First-principles data

Experimentally, unstrained HfSiO4 (I41/amd) has a static permittivity of 9.71 (powder, LCR meter at 1 MHz). At the DFT-PBEsol level, hafnium orthosilicate (HfSiO$_{4}$) (F-43m, #216) (+1.2% strain applied along the [110] axis) shows a static relative permittivity of 3.9.
At the DFT-PBEsol level, MgZnSSe (Pm, #6) shows a static relative permittivity of 8.3.
According to DFT-PBEsol, ordered Sc$_{0.6}$In$_{0.4}$N (Immm, #71) ((100) biaxial strain, ε = +1.5%) (remark: doubtful) has a static relative permittivity of 55.0.
According to DFT-PBEsol, MgZn2Se3 (I-4m2) has a static relative permittivity of 9.2.